Simulation summary

Q: What does GGA-PBEsol give for trigonal C3 Mo1 N3 Ta5 in P3m1 (uniaxial strain ∥ [11-20]: -1%)?
A: The average volume per atom is 10.5 Å³ per atom.

Task: estimate the GGA-PBEsol result for cubic Ag2 As1 Au1 Cl6 in Fm-3m.
Answer: average volume per atom 24.3 Å³ per atom

Q: What does DFT-LDA give for hexagonal Ge1 Ni1 Ru1 in P63/mmc?
A: The average volume per atom is 12.5 Å³ per atom.

Task: estimate the LAK result for cubic Ba2 La1 Nb1 O6 in Fm-3m.
Answer: average volume per atom 17.0 Å³ per atom
When Ba2 La1 Nb1 O6 (C2/m) is measured, the volume is 15.61 Å³/atom (300 K, diffraction).

Q: What does PET-MAD-S 1.6 (machine-learned potential) give for Pb2F2ClBr in P4mm (+3% uniaxial strain along [100])?
A: The average volume per atom is 21.7 Å³ per atom.

Task: estimate the PBE+D3(BJ) result for W2Sn2S7Se in Pm.
Answer: average volume per atom 20.7 Å³ per atom

Q: What does GGA-PBEsol give for cristobalite-type boron phosphate in I-4 (biaxially strained by +2.25% in the (001) plane)?
A: The average volume per atom is 11.0 Å³ per atom.
When unstrained BPO4 (I-4) is measured, the volume is 10.38 Å³/atom (diffraction).

Task: estimate the PET-OMAD-S (machine-learned potential) result for orthorhombic Ge2 Nb1 Si2 Ti3 in Pmmm.
Answer: average volume per atom 15.2 Å³ per atom

Q: What does GGA-PBEsol give for cubic Ir4 Nb1 Ti1 in F-43m?
A: The average volume per atom is 15.7 Å³ per atom.

Task: estimate the r2SCAN meta-GGA result for ilmenite-type MnGeO3 in R-3.
Answer: average volume per atom 10.4 Å³ per atom
Measurements on MnGeO3 (Pbca) find a volume of 12.20 Å³/atom (diffraction).

Task: estimate the RPBE result for hexagonal Ca1 Pd5 in P6/mmm (biaxially strained by +1.6% in the (0001) plane).
Answer: average volume per atom 19.4 Å³ per atom
In experiments on unstrained Ca1 Pd5 (P6/mmm), the volume is 16.15 Å³/atom (diffraction).

Q: What does GGA-PBEsol give for orthorhombic Cd1 Pb3 S2 Te2 in Cmm2?
A: The average volume per atom is 28.3 Å³ per atom.

Task: estimate the MACE-MPA-0 (machine-learned potential) result for hexagonal Sb1 Sn1 Ti6 in P-6m2 (at 7.5 GPa).
Answer: average volume per atom 16.8 Å³ per atom

Task: estimate the GGA-PBEsol result for hexagonal C2 N3 Nb4 V1 in P-6m2.
Answer: average volume per atom 10.5 Å³ per atom

Task: estimate the MACE-MPA-0 (machine-learned potential) result for tetragonal Al4 Cu1 Rh1 in I422.
Answer: average volume per atom 15.2 Å³ per atom

Task: estimate the GGA-PBEsol result for rhombohedral C3 N4 Ti7 in R3m (biaxially strained by -0.75% in the (11-20) plane).
Answer: average volume per atom 9.4 Å³ per atom